Crystal; Space group; Case; Theory; Cell volume per atom [Å3/atom]; experiment
In2PAs; P-4m2; -; DFT-r2SCAN; 27; -
SiSn; Cm; -; DFT-PBEsol; 27; -
TiGe; F4̄3m; -; PET-OMAD-S (machine-learned potential); 24; -
Al₂Ga₂PAs₃; Pm; -; GFN1-xTB (tight binding); 22; -
B1 SrS; -; -; DFT (LDA); 26; volume 27.26 Å³/atom (diffraction)
InGaSbAs; R3m; -; PBE+D3(BJ); 29; -
Co₂RhNiP₂; P6̄2m; +2% uniaxial strain along [0001]; MACE-MPA-0 (machine-learned potential); 12; -
Ga₃Al₂N₅; I4̄m2; +2% uniaxial strain along [100]; DFT-PBE; 11; -
PtIrSi₂; Pmn2₁; -1% biaxial strain in the (001) plane; DFT-PBEsol; 14; -
Bi₂Sb₂Se₃Te₃; Pm; -0.5% biaxial strain in the (001) plane; PET-MAD-S 1.6+D3(BJ) (machine-learned potential); 31; -
SnGeSe₂; Pm; -; DFT-PBEsol; 25; -
AuSn₂; Fm3̄m; -; MS2; 25; AuSn2 (Pbca): volume 23.72 Å³/atom (diffraction)
diamond cubic Si; Fd-3m; -; DFT-PBE; 20; volume 20.02 Å³/atom (298 K, diffraction)
Mg₂AsI; R3m; +3% uniaxial strain along [11-20]; DFT-PBEsol; 31; -
Ga₈Se₅S₃; P3m1; -; r2SCAN+D3(BJ); 23; -
LiYInP₂; Pmmm; -; DFT-PBEsol; 19; -